Calculated properties

PET-OMat-S (machine-learned potential) gives TaNi6In (P-6m2) a modulus of rigidity (Hill average) of 69.25 GPa, a Hill-averaged Young's modulus of 185.0 GPa, an elastic stiffness c11 of 284.9 GPa, an elastic stiffness c12 of 148.1 GPa, an elastic stiffness c13 of 124.2 GPa and an elastic stiffness c33 of 326.9 GPa.
MACE-MPA-0 (machine-learned potential) gives Ga3BN3As (P3m1) a formation energy of -0.34 eV atom⁻¹.
GGA-PBEsol predicts that Zn3VNb2Ti6 (No. 65) (ε_biax = +1.2% in the (001) plane) has a softest optical mode frequency at q = 0 (negative if unstable) of 54.42 cm⁻¹.
PBEsol+SOC predicts that BiGd2O2 (No. 139) (+0.5% [001] uniaxial strain) has an average DOS within approximately ±0.2 eV of the Fermi level of 0.153 states/eV per atom, a maximum site-projected spin moment of 6.724 μ_B and a maximum absolute local orbital moment of 0.033 μ_B.
GGA-PBEsol gives Sn6Se2Te3S (No. 5) (remark: doubtful: the cell and its end members may not have kept one structure) a mixing enthalpy with respect to Immm Sn3SeTe2 and Immm Sn3SeS2 of 12.47 meV per atom.
GGA-PBEsol predicts that RuPt (Pmma) has an e-ph coupling constant of 0.570 and an electronic mean free path ℓ at 300 K of 3.335 nm.
rev-vdW-DF2 predicts that CdI2-type HfS2 (+2.4% [1-100] uniaxial strain) has a mean atomic volume of 22.3 Å³ per atom.
r²SCAN predicts that LiCdSb (P63mc) has a calculated band-gap energy of 0.51 eV.
SG4 predicts that CuCd5 (No. 47) has a mean atomic volume of 19.1 Å³ per atom.
GGA-PBEsol gives Rb2K2Na4SeS3 (I4mm) a shear sound speed (polycrystalline) of 2.152 km/s and a Debye temperature ΘD from the average sound velocity of 237.6 K.
HSE predicts that Hg4CaSr (No. 8) (remark: doubtful: the reference from which the result counts may be unsound) has a mixing enthalpy with respect to Imma CaHg2 and Imma SrHg2 of 9.341 meV per atom.
r²SCAN predicts that Mo2LaGe2C (No. 123) has a ρ of 7.946 g cm⁻³, a mean NN distance of 2.370 Å, a unit-cell edge length a of 4.257 Å, a cell length c of 5.629 Å and a ⟨d⟩ from the Ge site to its 5 NNs of 2.613 Å.
HSE06+D3(BJ) predicts that As2Se3 (No. 12) (-1.5% [010] uniaxial strain) has a mean atomic volume of 22.2 Å³ per atom. When unstrained As2Se3 (C2/m) is measured, the volume is 23.13 Å³/atom (diffraction).
r²SCANh gives Cu2ZnSiSe2Te2 (Fmm2) a calculated band-gap energy of 0.90 eV.
mBEEF gives RuLa2Se (No. 123) an average DOS within approximately ±0.2 eV of the Fermi level of 0.361 states/eV per atom.
GGA-PBEsol gives TiSi3C4 (No. 160) a softest optical mode frequency at q = 0 (negative if unstable) of 107.7 cm⁻¹, an average high-frequency dielectric constant of 10.32, a κl,avg (300 K) of 125.1 W m⁻¹ K⁻¹, a lattice thermal conductivity κ⊥ (normal to c) at 300 K of 167.4 W m⁻¹ K⁻¹, an average κL at 300 K (isotopically pure) of 142.1 W m⁻¹ K⁻¹ and a polarization-averaged long-wavelength refractive index of 3.212.